Calculated properties

We ran PBEsol on GaAs (gallium arsenide) in P6_3/mmc and found that its a-axis length is 3.707 Å, its cell length c is 6.361 Å, its theoretical density is 6.347 g/cc, its average nearest-neighbour interatomic distance is 2.666 Å, its minimum distance from As to its nearest neighbors is 2.666 Å and its longest As bond length in the first coordination shell is 2.666 Å. As measured, GaAs (cubic, F-43m) has a density of 5.32 g/cm³ (298 K).

We ran PBE on SrMn2As2 in P-3m1 (+1.6% biaxial strain in the (0001) plane) and found that its a-axis length is 4.289 Å, its cell length c is 7.223 Å, its theoretical density is 5.013 g/cc, its average nearest-neighbour interatomic distance is 2.589 Å, its minimum distance from Sr to its nearest neighbors is 3.176 Å and its longest Sr bond length in the first coordination shell is 3.176 Å. In experiments on unstrained SrMn2As2 (P-3m1), a = 4.306, c = 7.315 Å (X-ray diffraction).

We ran PBEsol on ordered Ge0.5Sn0.25Si0.25O2 in Immm (-2.4% biaxial strain in the (010) plane) and found that its a-axis length is 5.709 Å, its lattice parameter b is 6.318 Å, its cell length c is 6.234 Å, its theoretical density is 6.204 g/cc, its average nearest-neighbour interatomic distance is 1.824 Å and its minimum distance from Sn to its nearest neighbors is 1.954 Å.

When ordered Si0.875Ge0.125 in P-43m is calculated with r²SCAN, the a-axis length is 5.465 Å, the theoretical density is 2.739 g/cc, the average nearest-neighbour interatomic distance is 2.362 Å, the minimum distance from Ge to its nearest neighbors is 2.390 Å and the longest Ge bond length in the first coordination shell is 2.390 Å.

When HgTi3 in Pm-3m is calculated with LDA, the a-axis length is 4.037 Å, the theoretical density is 8.688 g/cc and the average nearest-neighbour interatomic distance is 2.854 Å. Experiment gives it a = 4.165 Å (diffraction).

When InGa2PAs2 in Imm2 (-1% biaxial strain in the (001) plane) is calculated with PBEsol, the a-axis length is 3.996 Å, the lattice parameter b is 4.013 Å, the cell length c is 17.42 Å, the theoretical density is 5.172 g/cc, the average nearest-neighbour interatomic distance is 2.439 Å and the minimum distance from Ga to its nearest neighbors is 2.385 Å.

When ordered Hf0.25Zr0.375Ti0.375Si in Pmm2 (at 6 GPa) is calculated with r²SCAN, the a-axis length is 3.711 Å, the lattice parameter b is 7.466 Å, the cell length c is 9.263 Å, the theoretical density is 6.463 g/cc, the average nearest-neighbour interatomic distance is 2.619 Å and the minimum distance from Hf to its nearest neighbors is 2.646 Å.

We ran r²SCAN on ordered NiSi0.25Ge0.75 in Pm (-1% uniaxial strain along [010]) and found that its a-axis length is 5.310 Å, its lattice parameter b is 3.361 Å, its cell length c is 5.783 Å, its theoretical density is 7.735 g/cc, its average nearest-neighbour interatomic distance is 2.310 Å and its minimum distance from Ge to its nearest neighbors is 2.318 Å.